formula  symmetry  system  theory  remark  highest zone-center phonon [cm-1]  observed
monoclinic Ti2CuPdAl2  #12  at the lattice parameters of Zr2CuPdAl2  DFT-PBEsol  without LO-TO splitting  424  -
triclinic Zr3CuAu2Ga3Sn3  #2  ε_biax = -1% in the (010) plane  DFT-r2SCAN  without LO-TO splitting  225  -
tetragonal MoPt3Al2  #123  at the lattice parameters of MoRh3Al2  DFT-r2SCAN  without LO-TO splitting  380  -
monoclinic Rb2SeBr4I2  #12  -  MACE-MPA-0 (machine-learned potential)  without LO-TO splitting  189  -
tetragonal K2GaF5  #123  -  DFT-PBEsol  without LO-TO splitting  520  -
CuGeP2  I-42d  +2% biaxial strain in the (001) plane  DFT-PBEsol  without LO-TO splitting  352  -
Mg4PbSiO8  P3m1  -  PET-OMAD-S+D3(BJ) (machine-learned potential)  without LO-TO splitting  886  -
Ga2SeS  R3m  -  SevenNet-l3i5+D3(BJ) (machine-learned potential)  without LO-TO splitting  314  GaSe0.5S0.5 (alloy, layered hexagonal, P63/mmc): highest zone-centre phonon 340 cm⁻¹ (Raman spectroscopy)
tetragonal Na2CdZrO4  #82  -  DFT-HSE06  without LO-TO splitting  720  -
cubic niobium monoxide  #221  +0.5% [111] uniaxial strain  DFT-PBEsol  without LO-TO splitting  506  -
monoclinic Ba2HgO2Br2  #12  -  DFT-PBEsol  without LO-TO splitting  580  -
tetragonal CaAl2GaSi  #107  at the lattice parameters of BaAl2GaSi  DFT-HSE06  without LO-TO splitting  319  -
tetragonal CsLiI2  #129  +1.5% [001] uniaxial strain  DFT-r2SCAN  without LO-TO splitting  312  -
Cs2Na2HgSb2  R-3m  -  r2SCAN+D3(BJ)  without LO-TO splitting  198  -
cubic MgRuPdIn  #216  ε_biax = -2.4% in the (111) plane  PET-OMAD-S (machine-learned potential)  without LO-TO splitting  306  -
orthorhombic KLi2F3  #71  +1.6% biaxial strain in (010), no Poisson relaxation  DFT-PBEsol  without LO-TO splitting  445  -
cubic Y2CuAu  #225  at the lattice parameters of Y2CuGa  HISS  without LO-TO splitting  171  -
tetragonal KRbH2F4  #97  under 4 GPa pressure  DFT-r2SCAN  without LO-TO splitting  1458  -
monoclinic Ag3PdNi  #10  under 4 GPa pressure  DFT-PBEsol  without LO-TO splitting  252  -
orthorhombic CuZn2Si  #25  -  DFT-PBEsol  without LO-TO splitting  228  -
tetragonal Lu3FeSb  #123  at the lattice parameters of La3FeSb  PET-OMat-S (machine-learned potential)  without LO-TO splitting  152  -
CdSnSe2  P4/mmm  on the lattice of CdPbSe2  vdW-DF2  without LO-TO splitting  92  -
monoclinic SiSn  #8  -  DFT-r2SCAN  without LO-TO splitting  458  -
tetragonal In2Al2SbAs3  #115  -0.75% [001] uniaxial strain  MACE-MPA-0 (machine-learned potential)  without LO-TO splitting  318  -